Computed values

PBEsol run on AlO3Sc in No. 8 finished: density = 3.581 g/cm³, mean distance to the nearest neighbour = 1.866 Å, lattice constant a = 12.51 Å, lattice constant b = 3.109 Å, lattice constant c = 5.914 Å, β of the conventional cell = 104.8 ° [experimental value: AlO3Sc (perovskite, Pnma): density 4.28 g/cm³]
PBEsol run on BaSrNbTiO6 in P4mm, 1 + 1 superlattice finished: density = 5.995 g/cm³, mean distance to the nearest neighbour = 2.142 Å, lattice constant a = 4.001 Å, lattice constant c = 7.989 Å, mean distance from Sr to its 12 nearest neighbours = 2.802 Å, mean distance from Ba to its 12 nearest neighbours = 2.856 Å
PBEsol run on ordered Sn0.75Ge0.25 in No. 115 finished: density = 5.616 g/cm³, mean distance to the nearest neighbour = 2.712 Å, lattice constant a = 4.473 Å, lattice constant c = 6.336 Å, mean distance from Ge to its 4 nearest neighbours = 2.682 Å
PBE run on LuZr in No. 187, m/n superlattice, m = 1, n = 1 finished: density = 8.550 g/cm³, mean distance to the nearest neighbour = 3.276 Å, lattice constant a = 3.363 Å, lattice constant c = 5.277 Å, mean distance from Lu to its 12 nearest neighbours = 3.320 Å, mean distance from Zr to its 12 nearest neighbours = 3.320 Å
PBE run on ordered Al0.5Ga0.5P0.5Sb0.5 in No. 6, m/n superlattice, m = 2, n = 2 finished: density = 4.092 g/cm³, mean distance to the nearest neighbour = 2.466 Å, lattice constant a = 8.325 Å, lattice constant b = 4.149 Å, lattice constant c = 11.72 Å, β of the conventional cell = 90.28 °
PBEsol run on AlGaIn4N6 in No. 6, m/n superlattice, m = 1, n = 1 finished: density = 6.354 g/cm³, mean distance to the nearest neighbour = 2.025 Å, lattice constant a = 5.878 Å, lattice constant b = 3.394 Å, lattice constant c = 8.385 Å, β of the conventional cell = 90.03 °
PBEsol run on Co4Sn2TiV in No. 123, m/n superlattice, m = 1, n = 1 finished: density = 8.930 g/cm³, mean distance to the nearest neighbour = 2.580 Å, lattice constant a = 4.213 Å, lattice constant c = 5.993 Å, mean distance from Ti to its 8 nearest neighbours = 2.594 Å, mean distance from V to its 8 nearest neighbours = 2.575 Å
PBE run on ordered Mg0.25Zn0.25Cd0.5Se in No. 7, m/n superlattice, m = 2, n = 2 finished: density = 4.760 g/cm³, mean distance to the nearest neighbour = 2.565 Å, lattice constant a = 6.978 Å, lattice constant b = 8.541 Å, lattice constant c = 7.379 Å, β of the conventional cell = 90.01 °
r2SCAN run on La2O2Sb in No. 139 finished: density = 6.226 g/cm³, mean distance to the nearest neighbour = 2.626 Å, lattice constant a = 4.050 Å, lattice constant c = 14.03 Å, mean distance from Sb to its 20 nearest neighbours = 3.895 Å [experimental value: a = 4.067, c = 13.705 Å (anti-ThCr2Si2 type tetragonal, powder)]
PBEsol run on GeSnO4 in P21/m finished: density = 5.804 g/cm³, mean distance to the nearest neighbour = 1.928 Å, lattice constant a = 3.877 Å, lattice constant b = 3.868 Å, lattice constant c = 9.744 Å, β of the conventional cell = 90.37 °
PBEsol run on ordered HfSi0.5Ge0.5O4 in No. 65, m/n superlattice, m = 2, n = 2 finished: density = 7.717 g/cm³, mean distance to the nearest neighbour = 1.883 Å, lattice constant a = 6.414 Å, lattice constant b = 6.558 Å, lattice constant c = 11.98 Å, mean distance from Si to its 6 nearest neighbours = 1.838 Å
PBE+D3(BJ) run on BrPZn2 in No. 156 finished: density = 4.294 g/cm³, mean distance to the nearest neighbour = 2.365 Å, lattice constant a = 3.981 Å, lattice constant c = 6.807 Å, mean distance from Br to its 3 nearest neighbours = 2.646 Å
PBEsol run on ordered Al0.5Ga0.5P0.5As0.5 in No. 115, m/n superlattice, m = 4, n = 4 finished: density = 3.912 g/cm³, mean distance to the nearest neighbour = 2.394 Å, lattice constant a = 3.933 Å, lattice constant c = 22.24 Å, mean distance from Ga to its 4 nearest neighbours = 2.405 Å, mean distance from Al to its 4 nearest neighbours = 2.412 Å
PBEsol run on La2AlGaO6 in P4/mmm, 2 + 2 superlattice finished: density = 6.997 g/cm³, mean distance to the nearest neighbour = 2.057 Å, lattice constant a = 3.822 Å, lattice constant c = 15.29 Å, mean distance from Al to its 6 nearest neighbours = 1.895 Å, mean distance from Ga to its 6 nearest neighbours = 1.927 Å
r2SCAN run on NbWMo2C2Si2 in P3m1, 1 + 1 superlattice finished: density = 8.845 g/cm³, mean distance to the nearest neighbour = 2.300 Å, lattice constant a = 2.996 Å, lattice constant c = 13.25 Å, mean distance from W to its 3 nearest neighbours = 2.225 Å, mean distance from Nb to its 3 nearest neighbours = 2.264 Å
PBE run on AgCd in No. 187, m/n superlattice, m = 3, n = 3 finished: density = 9.218 g/cm³, mean distance to the nearest neighbour = 2.956 Å, lattice constant a = 3.060 Å, lattice constant c = 14.68 Å, mean distance from Cd to its 12 nearest neighbours = 3.083 Å, mean distance from Ag to its 12 nearest neighbours = 2.995 Å
PBEsol run on Ag2CoMnO4 in No. 164, m/n superlattice, m = 1, n = 1 finished: density = 7.475 g/cm³, mean distance to the nearest neighbour = 1.968 Å, lattice constant a = 2.836 Å, lattice constant c = 12.55 Å, mean distance from Co to its 6 nearest neighbours = 1.893 Å, mean distance from Mn to its 6 nearest neighbours = 1.931 Å
PBEsol run on Co2NiPdGeSi3 in Pm, 1 + 1 superlattice finished: density = 7.247 g/cm³, mean distance to the nearest neighbour = 2.296 Å, lattice constant a = 5.289 Å, lattice constant b = 3.217 Å, lattice constant c = 5.924 Å, β of the conventional cell = 90.49 °
PBEsol run on ordered Sn0.25Si0.5Ge0.25O2 in No. 115, m/n superlattice, m = 2, n = 2 finished: density = 2.527 g/cm³, mean distance to the nearest neighbour = 1.646 Å, lattice constant a = 5.559 Å, lattice constant c = 15.97 Å, mean distance from Ge to its 4 nearest neighbours = 1.724 Å, mean distance from Sn to its 4 nearest neighbours = 1.898 Å
PBE run on InAlSbAs in Pm, 2 + 2 superlattice finished: density = 4.731 g/cm³, mean distance to the nearest neighbour = 2.594 Å, lattice constant a = 8.791 Å, lattice constant b = 4.377 Å, lattice constant c = 12.35 Å, β of the conventional cell = 90.09 °
PBE run on ordered YTa0.5Nb0.5O4 in No. 1, m/n superlattice, m = 2, n = 2 finished: density = 6.607 g/cm³, mean distance to the nearest neighbour = 2.031 Å, lattice constant a = 5.210 Å, lattice constant b = 5.417 Å, lattice constant c = 10.43 Å, mean distance from Nb to its 7 nearest neighbours = 2.082 Å
PBEsol run on ordered YNbN2Se0.5S0.5 in No. 187, m/n superlattice, m = 1, n = 1 finished: density = 5.920 g/cm³, mean distance to the nearest neighbour = 2.199 Å, lattice constant a = 3.653 Å, lattice constant c = 12.88 Å, mean distance from S to its 6 nearest neighbours = 2.775 Å, mean distance from Se to its 6 nearest neighbours = 2.929 Å
PBE run on ordered Ga0.5Al0.25In0.25P in No. 17, m/n superlattice, m = 2, n = 2 finished: density = 3.797 g/cm³, mean distance to the nearest neighbour = 2.409 Å, lattice constant a = 5.629 Å, lattice constant b = 11.22 Å, lattice constant c = 5.612 Å, mean distance from Al to its 4 nearest neighbours = 2.388 Å
PBEsol run on ordered Mg0.5Zn0.5O in No. 115, m/n superlattice, m = 2, n = 2 finished: density = 4.255 g/cm³, mean distance to the nearest neighbour = 1.973 Å, lattice constant a = 3.240 Å, lattice constant c = 9.047 Å, mean distance from Zn to its 4 nearest neighbours = 1.975 Å, mean distance from Mg to its 4 nearest neighbours = 1.976 Å
PBE run on diamond-cubic Ge in No. 227 finished: density = 5.030 g/cm³, mean distance to the nearest neighbour = 2.497 Å, lattice constant a = 5.767 Å, mean distance from Ge to its 4 nearest neighbours = 2.497 Å [experimental value: density 5.32 g/cm³ (diamond, 298 K), a = 5.658 Å (diamond, table headed low temperature)]
PBEsol run on Zr2N in P42/mnm finished: density = 6.917 g/cm³, mean distance to the nearest neighbour = 2.249 Å, lattice constant a = 5.367 Å, lattice constant c = 3.274 Å, mean distance from Zr to its 3 nearest neighbours = 2.251 Å
PBEsol run on ordered Mg0.5Zn0.5Sn0.5Si0.5O3 in No. 146, m/n superlattice, m = 2, n = 2 finished: density = 5.601 g/cm³, mean distance to the nearest neighbour = 1.874 Å, lattice constant a = 5.066 Å, lattice constant c = 26.61 Å, mean distance from Zn to its 3 nearest neighbours = 1.989 Å, mean distance from Mg to its 3 nearest neighbours = 2.013 Å
PBEsol run on ordered Mo0.5W0.5Re3 in No. 187, m/n superlattice, m = 2, n = 2 finished: density = 19.54 g/cm³, mean distance to the nearest neighbour = 2.725 Å, lattice constant a = 2.753 Å, lattice constant c = 36.17 Å, mean distance from Mo to its 12 nearest neighbours = 2.776 Å, mean distance from W to its 12 nearest neighbours = 2.788 Å
PBEsol run on AlO3Y in No. 167 finished: density = 5.417 g/cm³, mean distance to the nearest neighbour = 1.956 Å, lattice constant a = 5.257 Å, lattice constant c = 12.60 Å, mean distance from Y to its 12 nearest neighbours = 2.625 Å [experimental value: AlO3Y (orthorhombic, Pnma): density 5.35 g/cm³ (single crystal, undoped)]
PBEsol run on AsNaSe2 in No. 8 finished: density = 4.382 g/cm³, mean distance to the nearest neighbour = 2.485 Å, lattice constant a = 5.739 Å, lattice constant b = 5.586 Å, lattice constant c = 6.070 Å, β of the conventional cell = 94.80 °
PBEsol run on Hf2KLaO6 in No. 25 finished: density = 7.682 g/cm³, mean distance to the nearest neighbour = 2.173 Å, lattice constant a = 4.064 Å, lattice constant b = 8.219 Å, lattice constant c = 4.083 Å, mean distance from Hf to its 6 nearest neighbours = 2.057 Å
PBE run on YNiC2 in Amm2 finished: density = 5.817 g/cm³, mean distance to the nearest neighbour = 1.830 Å, lattice constant a = 3.614 Å, lattice constant b = 4.516 Å, lattice constant c = 6.003 Å, mean distance from Y to its 14 nearest neighbours = 2.790 Å [experimental value: a = 3.573, b = 4.508, c = 6.035 Å (orthorhombic CeNiC2-type, Amm2 setting, powder XRD, on the paper's own axes)]